Calculated properties

MACE-MPA-0+D3(BJ) (machine-learned potential) run on 2H-WS2 (P63/mmc), +3.38% shear strain between [11-20] and [0001] (remark: without LO-TO splitting) finished: highest phonon wavenumber at q = 0 (without LO–TO splitting) = 441 cm^-1 [observed: WS2 (P63/mmc): highest zone-centre phonon = 438 cm⁻¹ (at 300 K, by infrared reflectance, on a pressed pellet)]
r2SCAN run on Sn2Si2CGe3 (Amm2) (remark: without LO-TO splitting) finished: highest phonon wavenumber at q = 0 (without LO–TO splitting) = 525 cm^-1